{"formula": "Na2InReO6", "sg": "P2_1/c, No. 14", "xc": "DFT-r2SCAN", "computed smallest direct band-gap energy E_g,dir [eV]": 2.62}
{"formula": "P-phase Cu2MoS4", "xc": "r²SCAN+rVV10", "ΔH_f [eV per atom]": -0.52}
{"formula": "CsCuTeO3", "sg": "P2_1/m, No. 11", "case": "temperature: 300", "xc": "Boltzmann equation in r²SCAN", "orientation-averaged phonon thermal conductivity at 300 K from r²SCAN Boltzmann transport calculations [W m-1 K-1]": 0.60}
{"formula": "Nb2Se", "sg": "C2/m", "xc": "r²SCAN, from the optical spectrum", "free-carrier plasma energy [eV]": 2.45}
{"formula": "AuCl", "sg": "Cmme", "xc": "r²SCAN+rVV10", "theoretical density [g/cm^3]": 7.94, "energy relative to competing phases [meV per atom]": 20, "cohesive energy E_c [eV per atom]": 2.86, "experiment": "AuCl (I41/amd): density = 7.57 g/cm³, cohesive energy = 526 kJ/mol (heats of formation)"}
{"formula": "Li2HfF6", "sg": "P-31m, No. 162", "xc": "rev-vdW-DF2", "theoretical density [g/cm^3]": 5.08, "energy relative to competing phases [meV per atom]": -23}
{"formula": "LaNi2Sb2", "sg": "P4/nmm, No. 129", "case": "element: Sb", "xc": "DFT-r2SCAN", "average screening contribution to the Sb 3d5/2 shift [eV]": 0.16}
{"formula": "KHg2", "sg": "Imma, No. 74", "xc": "DFT-PBEsol", "resistivity ρ at 300 K [μΩ·cm]": 44.2}
{"formula": "SrBeF4", "sg": "Pna2_1, No. 33", "xc": "DFT-r2SCAN", "total (electronic + ionic) dielectric constant": 8.0}
{"formula": "Na4MgGe", "sg": "P4/nmm, No. 129", "xc": "DFT-r2SCAN", "ΔH_f [eV per atom]": -0.09}
{"formula": "rock-salt AgCl", "sg": "Fm-3m", "xc": "DFT-HSE06", "computed smallest direct band-gap energy E_g,dir [eV]": 4.62, "experiment": "smallest direct gap = 5.1 eV (roughly, at an unstated temperature, from the absorption edge)"}
{"formula": "Fe2OF3", "sg": "Amm2, No. 38", "xc": "harmonic phonons (r²SCAN+U, with PBEsol+U's Born charges)", "softest zone-centre optic mode frequency (r²SCAN+U, negative when imaginary) [cm^-1]": 75, "r2SCAN+U wavenumber of the highest optical mode at Γ excluding the non-analytical term [cm^-1]": 662, "lowest vibrational frequency among modes that double the unit cell (r2SCAN with Hubbard U, negative for an unstable mode) [cm^-1]": 82, "wavenumber of the largest imaginary mode at the r²SCAN+U level (written as negative, 0 if absent) [cm^-1]": 0, "phonon ω_max (r2SCAN+U) [cm^-1]": 695, "centroid of the r2SCAN+U phonon DOS [cm^-1]": 295}
{"formula": "La2Zr3O9", "sg": "P-1, No. 2", "xc": "r²SCAN, of the electrons alone, at long wavelengths", "refractive index (RI)": 2.158, "birefringence Δn": 0.035}
{"formula": "ZrCuAl", "sg": "Imma, No. 74", "xc": "DFT-r2SCAN", "total magnetic moment per atom [Bohr magnetons per atom]": 0.35}
{"formula": "Ba2AcTaO6", "sg": "R3", "xc": "DFT-HSE06", "total magnetic moment per atom [Bohr magnetons per atom]": 0.00}
{"formula": "Pb2GaNbO6", "sg": "C2, No. 5", "case": "spin-unpolarized", "xc": "DFT-r2SCAN", "ΔH_f [eV per atom]": -2.05}